{"formula": "2H-AlN", "xc": "PBEsol", "volume [Å^3/atom]": 10, "measured": "volume 10.43 Å³/atom (diffraction)"}
{"formula": "MgAg2In", "sg": "Fm-3m", "xc": "PBE", "unit-cell edge length a [Å]": 6.766, "ρ_calc [g/cc]": 7.611, "mean distance to the closest neighbouring atom [Å]": 2.930}
{"formula": "SnSi3", "sg": "P-4m2", "case": "+2.25% uniaxial strain along [110]", "xc": "revPBE", "remark": "without LO-TO splitting", "highest optical phonon frequency at Γ [1/cm]": 429}
{"formula": "LaMnFeIr2As12", "sg": "P-1", "xc": "SevenNet-0 (machine-learned potential)", "formation energy from the elements [eV/atom]": -0.5}
{"formula": "TiNiAl4", "sg": "Amm2", "case": "+4.5% shear strain between [100] and [001]", "xc": "MEAM (force field)", "elastic strain energy [meV per atom]": 6.006, "shear stress component [GPa]": 2.855}
{"formula": "GeS", "case": "two-dimensional (2D) nanosheet", "xc": "PBE", "unit-cell edge length a [Å]": 3.656, "mean distance to the closest neighbouring atom [Å]": 2.423, "thickness excluding van der Waals radii [Å]": 2.563, "distance from sulfur to the closest atom in its first coordination shell [Å]": 2.423, "first-shell S bond distance (max.) [Å]": 2.469}
{"formula": "ZrPtSi", "sg": "F-43m", "xc": "GW (G0W0 from LDA)", "theoretical band gap [eV]": 1.6}
{"formula": "Cs2MnAs2", "sg": "Cmcm", "xc": "PBE", "volume [Å^3/atom]": 35}
{"formula": "WMoTe4", "sg": "P-6m2", "case": "at 3 GPa", "xc": "HSE06@PBE", "theoretical lowest direct bandgap [eV]": 1.521}
{"formula": "MgZn2O3", "sg": "C2/m", "case": "C2/m order with 44% unlike pairs", "xc": "rigid-ion Morse (force field)", "relative energy vs. the C2/m ordering with 50% heteroatomic pairs [meV per atom]": -0.539}
{"formula": "MoReS2Te2", "sg": "P3m1", "case": "+1.5% biaxial strain in the (0001) plane", "xc": "PBE+D3(BJ)", "D(E) averaged from about 0.4 eV below to about 0.4 eV above EF [states/eV per atom]": 0.494, "elastic strain energy [meV per atom]": 4.230, "direction-averaged in-plane stress σip (positive for tension) [GPa]": 2.199}
{"formula": "Ag2MnC2O6", "sg": "P2_1/c", "xc": "PBE+U", "unit-cell edge length a [Å]": 5.863, "unit-cell parameter b [Å]": 7.567, "unit-cell parameter c [Å]": 8.646, "lattice angle β of the conventional cell [degrees]": 106.8}
{"formula": "ScSi2TaO8", "sg": "I-4m2", "xc": "r²SCAN", "theoretical band gap [eV]": 4.0}
{"formula": "wurtzite GaSb", "sg": "P63mc", "xc": "PBE", "ρ_calc [g/cc]": 5.297, "mean distance to the closest neighbouring atom [Å]": 2.688, "unit-cell edge length a [Å]": 4.381, "unit-cell parameter c [Å]": 7.223, "mean distance between the gallium site and the 4 closest atoms [Å]": 2.691, "measured": "GaSb (F-43m): density 5.6 g/cm³"}
{"formula": "MgZn2S3", "sg": "P3m1", "case": "+2% biaxial strain in the (0001) plane", "xc": "LDA", "volume [Å^3/atom]": 20}
{"formula": "RuNbS4", "sg": "P-6m2", "xc": "SCAN", "D(E) averaged from about 0.2 eV below to about 0.2 eV above EF [states/eV per atom]": 0.753}
{"formula": "zinc-blende CdS", "sg": "F-43m", "case": "+1.5% uniaxial strain along [111], other dimensions held", "xc": "PET-OMat-S (machine-learned potential)", "elastic strain energy [meV per atom]": 1.642, "uniaxial stress (+ tensile, − compressive) [GPa]": 1.316}
{"formula": "Cs2LiMnC6N6", "sg": "Fm-3m", "case": "-1% uniaxial strain along [110]", "xc": "PBE", "net magnetic moment μ [μB per atom]": 0.1}
{"formula": "CsBiZr2O6", "sg": "P4/mmm", "xc": "mBJ", "theoretical lowest direct bandgap [eV]": 3.663}
{"formula": "BiVO3", "sg": "R3m", "xc": "r²SCAN", "D(E) averaged from about 0.2 eV below to about 0.2 eV above EF [states/eV per atom]": 0.431, "spin polarization near EF [%]": 100, "maximum site-projected spin moment [μB]": 1.505}
{"formula": "Sr2HfMnO6", "sg": "I4/m", "xc": "LDA", "net magnetic moment μ [μB per atom]": 0.3}
{"formula": "tetragonal GeO2", "case": "+1.6% uniaxial strain along [100]", "xc": "rigid-ion Morse (force field)", "wavenumber of the lowest-lying optical phonon at the Brillouin zone centre (negative if imaginary) [1/cm]": 218.4}
{"formula": "In3GaN4", "sg": "C2/m", "case": "-0.8% biaxial strain in the (001) plane", "xc": "PBE", "effective mass of electrons [m_e]": 0.09}
{"formula": "IrAgCd4Al2", "sg": "R3m", "case": "at 20 GPa", "xc": "PET-OMat-S (machine-learned potential)", "volume [Å^3/atom]": 16}
{"formula": "Y2MnFeO6", "sg": "P-6m2", "case": "at 8 GPa", "xc": "r²SCAN", "remark": "not the ground state", "net magnetic moment μ [μB per atom]": 0.9}
{"formula": "Pb2ZrTiO6", "sg": "I4/m", "xc": "LDA+U", "remark": "without LO-TO splitting", "highest optical phonon frequency at Γ [1/cm]": 809}
{"formula": "Ba2ZrTiO6", "sg": "P4/mmm", "case": "-4.5% biaxial strain in the (001) plane", "xc": "PET-OMat-S (machine-learned potential)", "elastic strain energy [meV per atom]": 65.06, "direction-averaged in-plane stress σip (positive for tension) [GPa]": -17.92}
{"formula": "TlGaSe2", "case": "two-dimensional (2D) nanosheet", "xc": "PBEsol", "mean distance to the closest neighbouring atom [Å]": 2.575, "thickness excluding van der Waals radii [Å]": 5.148, "unit-cell edge length a [Å]": 3.901, "mean distance between the thallium site and the 4 closest atoms [Å]": 2.650}
{"formula": "TaSi5C5Sn", "sg": "Cm", "xc": "PBEsol", "formation energy from the elements [eV/atom]": 0.2}
{"formula": "Sn2SiGe3", "sg": "Imm2", "case": "+1% biaxial strain in the (001) plane, other dimensions held", "xc": "rSCAN", "theoretical band gap [eV]": 0.0}
{"formula": "W3MoTe8", "sg": "P-6m2", "case": "-1.2% uniaxial strain along [11-20]", "xc": "rev-vdW-DF2", "hole effective mass (harmonic mean over directions) [m_e]": 0.525, "elastic strain energy [meV per atom]": 1.520, "uniaxial stress (+ tensile, − compressive) [GPa]": -1.583}
{"formula": "ZnGeSe2", "sg": "P4mm", "case": "on the lattice of SnGeSe2", "xc": "r2SCAN+rVV10", "mean distance to the closest neighbouring atom [Å]": 2.553, "mean distance between the zinc site and the 4 closest atoms [Å]": 2.491}